When Li2SmAu3 (P63/mmc) is calculated with r2SCAN, the bulk modulus is 70 GPa.

We ran r2SCAN+rVV10 on the (311) face of Heusler GaHfNi2 (no spin) and found that its surface energy is 2.5 J/m2.

We ran evGW0 on Mg5Te4Se (P3m1) and found that its theoretical band gap is 3.7 eV.

When InTe3 (Im-3, #204) is calculated with HSE06, the theoretical band gap is 0.0 eV.

When SnCuLa (P6_3/mmc, #194) is calculated with LDA, the shear modulus is 45 GPa and the Young's modulus is 115 GPa.

We ran r2SCAN for the defects, against the other code's G0W0 band edges on β-VLi3O4 and found that its p-type doping limit above G0W0's valence-band top is 1.98 eV and its n-type doping limit below G0W0's conduction-band bottom is 0.08 eV.

We ran PBEsol on Nb36MnSi23 (Pmm2) and found that its theoretical band gap is 0.0 eV.

When LaPO (P2_1/m, #11) is calculated with r2SCAN, the volume is 21 Å³/atom.

We ran r2SCAN on InScS2 (P6_3/mmc, #194) and found that its density is 4.13 g/cm³, its energy above competing phases is 42 meV/atom and its cohesive energy is 4.58 eV/atom.

When MnP4 (Cc, #9) is calculated with the study of doping limits (r2SCAN, against HSE06's band edges), the n-type doping limit below the conduction-band bottom is -0.32 eV, the p-type doping limit above the valence-band top is -0.48 eV and the lower doping limit is -0.48 eV.

When Ga2Mn3O8 (C2/m, #12) is calculated with r2SCAN+U, the bulk modulus is 122 GPa.

We ran r2SCAN on the (20-1) face of Sc4CN (P2/m, #10) and found that its surface energy is 1.8 J/m2.

When substitutional Ga on the Sn site in Sn3In4O12 (P-1, #2) is calculated with the study of a defect (r2SCAN, against HSE06's band edges), the defect's formation energy in mid-gap, under the growth that favours it is 1.82 eV.

When Zr7MnPb8O24 (Pm-3m, #221) is calculated with r2SCANh, the net moment is 0.0 μB/atom.

We ran r2SCAN+rVV10 on the (221) face of L12 Al3Sc and found that its surface energy is 1.7 J/m2.

We ran r2SCAN on the (112) face of Pd4Ni3 (C2/m, #12) (remark: on (112), next to Ni and Pd) and found that its energy of H2O's fragments side by side in r2SCAN is -0.77 eV.

When Cr2CoO4 spinel is calculated with r2SCAN+rVV10, the largest atomic moment is 2.41 μB, the magnetisation is 0.49 T and the lead of parallel spins over the best other order is -86 meV per magnetic atom. In the lab, it shows a saturation moment per atom of 0.0257 μB (spinel).

We ran r2SCAN+rVV10 on Hf7ZrO16 (P1) and found that its shear modulus is 120 GPa and its Young's modulus is 306 GPa.

We ran revTPSS on the H interstitial in PtLaSr2 (P4/nmm, #129) and found that its change of the cell's net moment with one H atom added is 0.00 μB.

When Mn2ZrS6 (P-3m1) is calculated with r2SCAN+rVV10, the density is 3.68 g/cm³, the energy above competing phases is 59 meV/atom and the cohesive energy is 4.58 eV/atom.

When Heusler AlTaCo2 is calculated with r2SCAN, the largest atomic moment is 1.18 μB, the magnetisation is 0.45 T, the size of the spin polarisation at Fermi level is 100 % and the lead of parallel spins over the best other order is 131 meV per magnetic atom. As measured, AlTaCo2 (Fm-3m) has an ordered moment of 0.75 μB (for Co) and a saturation moment per atom of 0.375 μB (L2_1).

We ran r2SCAN on Tl2Pt3 (P6_3/mmc, #194) and found that its density is 16.80 g/cm³, its energy above competing phases is -7 meV/atom, its cohesive energy is 4.40 eV/atom and its states at Fermi level is 0.10 per eV per atom.

We ran r2SCAN on TiZr7O16 (P1, #1) and found that its net moment is 0.0 μB/atom.

We ran r2SCAN+rVV10 on HfTaSe4 (C2/m) and found that its density is 7.94 g/cm³, its energy above competing phases is 43 meV/atom, its cohesive energy is 5.49 eV/atom and its states at Fermi level is 0.34 per eV per atom.